DFT (PBE) run on PtPdGeSi in P21/m, no. 11, (001) plane strained biaxially by +1%, remaining dimensions unchanged finished: average distance from each atom to its closest neighbor = 2.477 Å, minimum first-shell distance around Ge = 2.558 Å, longest Ge–X distance (X = first-shell neighbor) = 3.013 Å
HSE06 hybrid DFT run on ordered Mg0.2Hg0.8S in I-4, no. 82, +1.5% [110] uniaxial strain finished: calculated smallest direct gap = 1.135 eV
DFT (PBE) run on θ-Al2Cu finished: enthalpy of formation = -0.17 eV atom⁻¹ [measured: formation enthalpy = -0.141 eV/atom (298 K)]
DFT (PBEsol) run on AlCN2 in P63/mmc, no. 194, lattice fixed to that of InCN2 (remark: doubtful) finished: near-Fermi-level density of states (DOS, window half-width ≈ 0.2 eV) = 0.245 states/eV per atom
WC run on AlTaO4 in C2/m, no. 12 (remark: doubtful: it includes the strain energy of another functional's geometry) finished: enthalpy of formation = -2.98 eV atom⁻¹
DFT (PBE) run on Ta4Mn2B in Fd-3m finished: maximum atom-resolved spin moment = 0.610 μ_B
DFT-LDA run on PbZnS2 in P3m1, no. 156 finished: volume per atom = 21.9 Å3/atom
PET-OMat-S (machine-learned potential) run on PbSi3C2Ge2 in P3m1 finished: bulk modulus = 87 GPa
r2SCAN meta-GGA run on GeBiGaSe4, two-dimensional crystal finished: calculated smallest direct gap = 0.785 eV
PBEsol+D3(BJ) run on ordered AlSe0.5S0.5 in Cm, no. 8 finished: average electron effective mass = 0.42 m₀
SevenNet-0 (machine-learned potential) run on CaMgCl4 in C2/m, no. 12, C2/m configuration, 67% heteroatomic pairs (remark: doubtful: it includes the strain energy of another functional's geometry) finished: energy difference ΔE with respect to the P-3m1 ordered configuration = -16.41 meV per atom
DFT (PBEsol) run on TaNbIr2 in P4/mmm, +0.8% biaxial strain in the (001) plane finished: strain component in the direction normal to (001) = -0.656 %
DFT (PBEsol) run on Si2GeSn in P-4m2, +2% biaxial strain in the (001) plane, other dimensions held (remark: without LO-TO splitting) finished: highest Γ-point phonon frequency = 355 cm⁻¹
PBE+D3(BJ) run on alpha-LiAlO2 finished: hole effective mass (harmonic mean over directions) = 1.812 m₀
DFT (PBE) run on V6GeAl in Pm-3, no. 200 finished: net magnetization = 0.20 μ_B/atom
PET-MAD-S 1.6 (machine-learned potential) run on Sc2Nb2CN3 in R-3m finished: volume per atom = 11.3 Å3/atom
DFT (PBE) run on arsenopyrite (FeAsS), (100) plane strained biaxially by -1.5% (remark: doubtful) finished: calculated bandgap energy = 0.71 eV [measured: unstrained FeAsS (P21/c): band gap = 0.78 eV]
PET-OMAD-S (machine-learned potential) run on SiAl7 in P4/mmm, no. 123 finished: elastic stiffness constant C44 = 35.66 GPa
GW (G0W0 from PBE) run on ZrCl4 in P2/c, no. 13, under 1.5 GPa pressure finished: calculated smallest direct gap = 5.606 eV
PBE+D3(BJ) run on AuInPCl in Pmn21, no. 31 finished: volume per atom = 22.2 Å3/atom
HSE06@PBE run on high quartz (SiO2), (10-10) plane strained biaxially by -3% finished: calculated smallest direct gap = 7.679 eV [measured: unstrained SiO2 (P42/mnm): optical gap = 8.75 eV (single crystal, 290 K, optical absorption threshold)]
HSE06@PBE run on Ag2BiGaO4 in P-3m1 finished: calculated bandgap energy = 1.45 eV
DFT (PBEsol) run on InAl2N3 in P3m1, no. 156, (0001) plane strained biaxially by -3% finished: lowest optical phonon frequency at Γ (imaginary shown as negative) = 100.0 cm⁻¹
MACE-MPA-0 (machine-learned potential) run on ordered KTa0.5Nb0.5O3 in R3m, no. 160 finished: volume per atom = 13.4 Å3/atom
DFT (PBE) run on Ga2AlP2As in I-4m2, no. 119 finished: average electron effective mass = 0.11 m₀
SevenNet-l3i5+D3(BJ) (machine-learned potential) run on ScAlO3 in R3c, no. 161, -1.2% [0001] uniaxial strain finished: energy difference ΔE with respect to the unstrained lattice = 0.919 meV per atom, uniaxial stress (tension positive) = -2.472 GPa
DFT (PBEsol) run on InGaO3 in C2/m, no. 12 finished: volume per atom = 11.6 Å3/atom [measured: InGaO3 (P63/mmc): volume = 11.42 Å³/atom (diffraction)]
DFT (PBEsol) run on SiWO5 in Pm finished: volume per atom = 13.5 Å3/atom
PET-OMat-S (machine-learned potential) run on alpha-Ti, +1.5% [11-20] uniaxial strain finished: volume per atom = 17.5 Å3/atom [measured: unstrained Ti (P63/mmc): volume = 17.64 Å³/atom (diffraction)]
DFT (PBE) run on PbI2, two-dimensional crystal finished: unit-cell edge length a = 4.665 Å, average distance from each atom to its closest neighbor = 3.275 Å, vertical height h between the lowest and highest atoms = 3.724 Å
DFT (PBEsol) run on Ba5OSe4 in I4/mmm, no. 139 finished: average electron effective mass = 0.46 m₀
DFT (PBE) run on VWO5 in Pmm2 finished: volume per atom = 12.9 Å3/atom